HSE06@PBE gives the (010) surface of CdSSeZn in Pmc2₁ (7.0 Å thick) a calculated min. direct gap of 2.656 eV. As measured, Cd0.5Zn0.5S0.5Se0.5 (wurtzite, P63mc) has a band gap of 2.45 eV (film, 300 K, optical transmission).
r2SCAN predicts that a (100) slab of hafnium dioxide (HfO₂) (~8 Å thick, outermost O replaced by Se) has a conduction band minimum below the vacuum level of 4.8 eV.